First-principles data

- CdI2-type HfSe$_2$, [11$\bar{2}$0]–[0001] shear strain: +0.75%: r2SCAN+rVV10 (remark: without LO-TO splitting) highest optical phonon frequency at Γ 222 cm⁻¹
- Sb2SeTe2, sheet: DFT (PBEsol) (remark: without LO-TO splitting) highest optical phonon frequency at Γ 186 cm⁻¹
- ScAl2Sb3 [P-6m2]: PET-OMAD-S (machine-learned potential) (remark: without LO-TO splitting) highest optical phonon frequency at Γ 263 cm⁻¹
- La2TiFeO6 [Fm-3m]: PET-OMat-S (machine-learned potential) (remark: without LO-TO splitting) highest optical phonon frequency at Γ 749 cm⁻¹
- α-anhydrous cadmium sulfate [Pmn21], biaxially strained by +3% in the (001) plane: PET-OMAD-S (machine-learned potential) (remark: without LO-TO splitting) highest optical phonon frequency at Γ 1088 cm⁻¹
- AuSb4 [C2/c]: DFT (PBEsol) (remark: without LO-TO splitting) highest optical phonon frequency at Γ 146 cm⁻¹
- marcasite FeS$_2$, +2% equibiaxial strain in (001): r2SCAN meta-GGA (remark: without LO-TO splitting) highest optical phonon frequency at Γ 430 cm⁻¹ [measured: unstrained FeS2 (Pnnm): highest zone-centre phonon = 455 cm⁻¹ (Raman scattering)]
- SnZrO$_3$ [P4mm]: SevenNet-l3i5 (machine-learned potential) (remark: without LO-TO splitting) highest optical phonon frequency at Γ 575 cm⁻¹
- H2FeO2, sheet, -0.5% biaxial strain in its plane: MACE-MPA-0 (machine-learned potential) (remark: without LO-TO splitting) highest optical phonon frequency at Γ 3794 cm⁻¹
- Ge$_3$C [Cm]: DFT (PBE) (remark: without LO-TO splitting) highest optical phonon frequency at Γ 841 cm⁻¹
- NiCu$_2$Al [R3m]: MACE-MPA-0 (machine-learned potential) (remark: without LO-TO splitting) highest optical phonon frequency at Γ 318 cm⁻¹
- L12 Ni3Fe [Pm-3m], at 2.5 GPa: DFT (PBEsol) (remark: without LO-TO splitting) highest optical phonon frequency at Γ 294 cm⁻¹
- HfZrN2 [P-6m2], +2.4% uniaxial strain along [0001]: DFT (PBE) (remark: without LO-TO splitting) highest optical phonon frequency at Γ 589 cm⁻¹
- ordered GaP$_{0.625}$As$_{0.375}$ [Pm]: SevenNet-0+D3(BJ) (machine-learned potential) (remark: without LO-TO splitting) highest optical phonon frequency at Γ 337 cm⁻¹
- TiAu2 [I4/mmm], -0.8% biaxial strain in the (001) plane: DFT (PBEsol) (remark: without LO-TO splitting) highest optical phonon frequency at Γ 228 cm⁻¹
- LaLuCO [R3m]: DFT (PBEsol) (remark: without LO-TO splitting) highest optical phonon frequency at Γ 530 cm⁻¹
- Nb$_2$V$_2$CN$_3$ [Cmmm]: PET-MAD-S 1.6 (machine-learned potential) (remark: without LO-TO splitting) highest optical phonon frequency at Γ 769 cm⁻¹
- α-Co [P6$_3$/mmc], +3.6% equibiaxial strain in (0001), other strain components zero: EAM (force field) (remark: without LO-TO splitting) highest optical phonon frequency at Γ 323 cm⁻¹
- Al3Ta3N8 [R-3m]: PET-OMAD-S (machine-learned potential) (remark: without LO-TO splitting) highest optical phonon frequency at Γ 938 cm⁻¹
- ordered Mo$_{0.5}$W$_{0.5}$S$_2$, 2D sheet, both in-plane lattice constants changed by +3%: DFT (PBEsol) (remark: without LO-TO splitting) highest optical phonon frequency at Γ 445 cm⁻¹
- PbZrO$_2$Se [P4/mmm]: DFT-LDA (remark: without LO-TO splitting) highest optical phonon frequency at Γ 439 cm⁻¹
- GeSSe, 2D sheet, keeping the SnSSe lattice: DFT (PBEsol) (remark: without LO-TO splitting) highest optical phonon frequency at Γ 323 cm⁻¹
- MgZn3O4 [I-42m], +1.5% biaxial strain in the (100) plane: PET-OMat-S+D3(BJ) (machine-learned potential) (remark: without LO-TO splitting) highest optical phonon frequency at Γ 534 cm⁻¹
- 4H-Ge [P63/mmc]: DFT (PBE) (remark: without LO-TO splitting) highest optical phonon frequency at Γ 276 cm⁻¹ [measured: Ge (diamond, Fd-3m): highest zone-centre phonon = 300.7 cm⁻¹ (single crystal, 298 K, Raman scattering)]